Simulation summary

O1-nickel dioxide, +3% uniaxial strain along [0001] | DD-r2SCANH | computed band gap: 2.51 eV
Cu3Al5 intermetallic (Pmmm) | EAM (force field) | mean atomic volume: 15.1 A^3/atom
FeCo4Ga5 intermetallic (P4/mmm) | r²SCAN (remark: doubtful) | ΔH_f: -0.17 eV per atom
Cu2CdSiS4 (I-42m) | PET-OMAD-S (machine-learned potential) | mean atomic volume: 18.6 A^3/atom [experimental value: Cu2CdSiS4 (Pmn21): volume 19.24 Å³/atom (diffraction)]